DFT results

YNi₃ [P3m1, trigonal] was studied in DFT-r2SCAN, where its average volume per atom equals 14.1 A^3/atom. Measurements on YNi3 (R-3m) find a volume of 14.57 Å³/atom (diffraction).
Within revTPSS, Nᵢ in Tm₅PdGe₂ [Cmcm, orthorhombic] (remark: in a cell of 16 atoms) is found to have a binding energy of a single interstitial N atom of 3.41 eV and a relaxation volume Ω_rel of an interstitial nitrogen atom of -6.2 Å3.
Within DFT-r2SCAN, AgScCl₄ [Cmmm, orthorhombic] is found to have an E_f of -1.82 eV/atom.
Within DFT-HSE06, InAlI₄ [I4̄, tetragonal] is found to have an average volume per atom of 51.5 A^3/atom.
Within HSEsol, Cs₁₆Ag₇In₈GaCl₄₈ [Fm3̄m, cubic] is found to have a total magnetic moment per atom of 0.00 Bohr magnetons per atom.
Within r2SCAN+rVV10, the (1 1 1) RhPtAs surface [Fm3̄m, cubic] is found to have a γ_surf of 1.05 J/m^2.
W₃Ni₁₂Ge [P4/mmm, tetragonal] was studied in DFT-r2SCAN, where its density ρ equals 12.03 g/cm³, its energy above the convex hull of competing phases equals 31 meV per atom, its cohesive energy (E_coh) equals 5.31 eV/atom and its density of states at the Fermi level equals 0.47 per eV per atom.
SrCeO₃ [Pnma, orthorhombic] was studied in DFT-PBEsol, where its total magnetic moment per atom equals 0.00 Bohr magnetons per atom.
Within DFT-r2SCAN, the (131) surface of BaTh2S4 [Cmcm] is found to have a γ_surf of 0.73 J/m^2.
TiSn₄O₆ [P4̄2₁c, tetragonal] was studied in DFT-PBEsol, where its total magnetic moment per atom equals 0.00 Bohr magnetons per atom.
Within DFT-r2SCAN, Ca₃Mg₈Rh₄ [Fm3̄m, cubic] is found to have a calculated band gap of 0.00 eV.
the (1 1 2) W₄B₃ surface [C2/m, monoclinic] was studied in DFT-r2SCAN, where its E_vac − EF equals 4.61 eV.
Within RPA on RPBE's orbitals, for r2SCAN's lowest face, YOsIr [Imma, orthorhombic] is found to have a γ_RPA of 2.43 J/m^2.
YWN3 [R3c] was studied in DFT-r2SCAN, where its E_f equals -1.18 eV/atom.
Within DFT-r2SCAN, YInTe₂ [R3̄m, rhombohedral] is found to have a bulk modulus of 32 GPa.
UTaN₃ [Pnma, orthorhombic] (elements: metals) was studied in DFT-r2SCAN, where its minimum anti-site pair energy equals 2.35 eV.
Within DFT-r2SCAN, GaZrCl [P4/nmm, tetragonal] is found to have an E_f of -1.01 eV/atom.
Within band alignment (HSE06, as a correction to r2SCAN+U+rVV10), the (1 0 0) Mg₃NiO₄ surface [Pm3̄m, cubic] (against: Si) (remark: from the mean of two faces 0.4 eV apart) is found to have a HSE06 conduction band offset at the most stable surface relative to Si of 3.66 eV, a HSE06 valence band offset Ev(Si) − Ev(material) for the most stable surface of 0.30 eV and a HSE06 carrier barrier min(ΔEc, ΔEv) from Si of 0.30 eV.
ZrVBi [I4/mmm] was studied in r2SCAN+rVV10, where its modulus of rigidity (G) equals 38 GPa and its elastic modulus equals 100 GPa.
V₂NiPt₅ [P4/mmm, tetragonal] was studied in DFT-r2SCAN, where its average volume per atom equals 14.2 A^3/atom.
ScHfO₃F [P2₁/c, monoclinic] was studied in DFT-HSE06, where its calculated Eg^dir equals 5.54 eV.
Within DFT-r2SCAN, PtV₂₆N₂₇ [P6̄m2, hexagonal] is found to have a total magnetic moment per atom of 0.00 Bohr magnetons per atom.
the (0 1 1) TaSiAs surface [Pnma, orthorhombic] was studied in DFT-r2SCAN, where its γ_surf equals 1.65 J/m^2.
Tb2MgNi9Zn3B3 [R-3m] was studied in DFT-r2SCAN, where its density ρ equals 8.16 g/cm³, its energy above the convex hull of competing phases equals -48 meV per atom and its density of states at the Fermi level equals 0.33 per eV per atom.
Within r2SCAN+rVV10, Y₅SnTe₄ [I4/m, tetragonal] is found to have an E_f of -1.48 eV/atom.
Within DFT-r2SCAN, Ta₂WC₂ [Pnma, orthorhombic] is found to have a total magnetic moment per atom of 0.00 Bohr magnetons per atom.
Within DFT-r2SCAN, Ti₃RuO₈ [Immm, orthorhombic] is found to have a bulk modulus of 243 GPa.
The (110) surface of MgAs2 [I4122] was studied in DFT-r2SCAN (remark: perhaps lowered by a distortion), where its γ_surf equals 0.94 J/m^2.
Within DFT-r2SCAN, the (01-18) surface of TiTa3Re4 [R-3m] is found to have a γ_surf of 3.38 J/m^2.
Within DFT-r2SCAN, SrYScHf₂N₅ [R3m, rhombohedral] is found to have a bulk modulus of 191 GPa.
Within r2SCAN+rVV10, the (1-11) surface of Te7O6F30 [P-1] is found to have a γ_surf of 0.15 J/m^2.
Within DFT-HSE06, BeHfO₃ [Pnma, orthorhombic] is found to have a calculated band gap of 6.10 eV.